Computed values

AuCu3-type YIn3 (Pm-3m), -4.5% biaxial strain in the (001) plane by LDA => atomic volume 21.8 A^3/atom; vs measured: unstrained YIn3 (Pm-3m): volume 24.33 Å³/atom (diffraction)